compound & symmetry & system & experiment & functional & remark & result \\
\hline
Ge$_5$C & I-4m2 & neutral vacancy on the Ge sublattice (site 1 of 3), 30-atom cell & - & PBEsol & - & density of states within about 0.4 eV of the Fermi level 0.147 states/eV per atom \\
Mg$_2$CdZn$_3$O$_6$ & R3 & - & - & HSE06 & doubtful: it includes the strain energy of another functional's geometry & energy of mixing from MgZnO2 and CdZnO2 in the P3m1 structure -7.632 meV/atom \\
WMoS3Se & - & sheet & - & WC & doubtful & ionization potential 5.90 eV \\
Ga$_4$PbSi & R3m & Mg substituting for Pb, 1 in 4 & - & PET-OMAD-S (machine-learned potential) & - & substitution energy -0.34 eV \\
ordered Hf$_{0.5}$Ti$_{0.5}$GeSi & F222 & (110) surface plane, 8.6 Å film & - & PBEsol & - & work function 4.15 eV \\
FeB4 & Pnnm & (010) surface, 10.6 Å film & bulk FeB4 (Pnnm): band gap 0 eV (a metal, no gap) & PBE & doubtful & calculated band gap 0.00 eV \\
ordered W$_{0.75}$Mo$_{0.25}$S$_2$ & P-6m2 & Sb substituting for S (site 2 of 4), 1 in 24 & - & r2SCAN & doubtful: the moment doesn't fit the electron count, so bands are partly filled on this k-mesh & net spin moment of the cell 0.825 μB; largest spin moment on one atom 0.127 μB \\
FeNiCl4 & C2/m & sheet, 2 layers & - & rev-vdW-DF2 & - & cleavage energy 0.25 J/m2 \\
SnGe$_2$SeTe$_2$ & P3m1 & (11-20) surface plane, 4.2 Å film & - & PBEsol & - & calculated smallest direct gap 0.776 eV \\
ZrTaNb2N4 & P3m1 & V substituting for Ta, 1 in 4 & - & PBEsol & - & lattice constant a 2.986 Å; lattice constant c 10.99 Å; mean distance from the doped site to its 6 nearest neighbours 2.155 Å; change in volume per atom -1.069 % \\
NbReSi & P31m & Sb substituting for Si (6-fold site), 1 in 9 & - & r2SCAN & - & lattice constant a 6.773 Å; lattice constant c 3.479 Å; mean distance from the doped site to its 6 nearest neighbours 2.675 Å; change in volume per atom 3.461 % \\
InGaAlP$_3$ & Imm2 & (010) surface plane, 7.9 Å film & - & r²SCAN+rVV10 & - & calculated smallest direct gap 1.872 eV \\
ordered Mg$_{0.75}$Zn$_{0.25}$SiN$_2$ & P1 & neutral vacancy on the N sublattice (site 2 of 8), 32-atom cell & - & PBEsol & - & net spin moment of the cell 1 μB; largest spin moment on one atom 0.068 μB \\
Ba2ZrSnO6 & P4/mmm & neutral O vacancy (next to 2 Zr), 30-atom cell, from the pure elements & - & SCAN & doubtful: it includes the strain energy of another functional's geometry & formation energy 7.22 eV \\
Si3C2Ge & Imm2 & (100) surface, 7.8 Å film & - & PBE & - & ionization potential 5.24 eV \\
Co2NiSi6 & Immm & (100) surface, 5.7 Å film & - & vdW-DF-cx & - & calculated band gap 0.00 eV \\
TiTaAl$_2$ & Pmmm & (110) surface plane, 6.9 Å film & - & r2SCAN & doubtful: it includes the strain energy of another functional's geometry & surface energy 1.97 J/m2 \\
PdNiGe2 & Pmn21 & - & - & PBE & doubtful: it includes the strain energy of another functional's geometry & formation energy -0.33 eV/atom \\
Hf2Zr2CN3 & R3m & - & - & MACE-MPA-0 (machine-learned potential) & - & bulk modulus 264 GPa \\
Sb2SSeTe & Pm & 2D slab, 1-layer slab & - & r²SCAN+D3(BJ) & doubtful & ionization potential 5.27 eV \\
MnCoNi$_2$ & F-43m & (110) surface plane, 4.0 Å film & - & PBEsol & - & surface energy 2.19 J/m2 \\
CdZnSiO$_4$ & I2$_1$2$_1$2$_1$ & neutral antisite Zn on the Si sublattice, 28-atom cell & - & PBE & - & net spin moment of the cell 2 μB; largest spin moment on one atom 0.397 μB \\
Al$_5$GaN$_6$ & P3m1 & O substituting for N (site 6 of 6), 1 in 24 & - & PBEsol & - & lattice constant a 3.131 Å; lattice constant c 15.13 Å; mean distance from the doped site to its 4 nearest neighbours 1.950 Å; change in volume per atom 0.789 % \\
HfSiZrTiO8 & Pmm2 & - & - & HSE06 & - & calculated band gap 4.53 eV \\
clinopyroxene magnesium metagermanate & C2/c & (001) surface plane, 5.1 Å film & - & PBEsol & - & mean distance to the nearest neighbour 1.818 Å; distance between the film's outermost nuclei 4.357 Å; shortest distance between two atoms 1.699 Å \\
GaAlO$_3$ & R-3 & (0001) surface plane, 13.4 Å film & GaAlO3 (alloy, R-3c): band gap 6.45 eV (film, XPS energy-loss onset) & WC & - & calculated band gap 3.51 eV \\
ordered InTe$_{0.5}$Se$_{0.25}$S$_{0.25}$ & Pm & 2D sheet, 1 layer & - & PBE+D3(BJ) & - & electron affinity 4.20 eV \\
TiMoN2 & P-6m2 & - & - & MACE-MPA-0 (machine-learned potential) & - & shear modulus (Hill average) 140.6 GPa; Young's modulus (Hill average) 371.5 GPa; elastic constant C11 580.6 GPa; elastic constant C12 240.0 GPa; elastic constant C13 189.9 GPa; elastic constant C33 723.7 GPa \\
Ga$_2$AlAsSb$_2$ & P3m1 & - & - & r2SCAN & - & lattice constant a 4.249 Å; lattice constant c 10.38 Å \\
Heusler LuAu$_2$In & - & Pb substituting for In, 1 in 8 & - & PBE & - & lattice constant a 6.953 Å; mean distance from the doped site to its 8 nearest neighbours 3.095 Å; change in volume per atom 0.893 % \\
Na2MnCl4 & Pbam & - & - & PBEsol & - & largest spin moment on one atom 4.298 μB \\
GeSiO4 & P-421m & (001) surface, 11.2 Å film & - & LDA & - & electron affinity 5.86 eV \\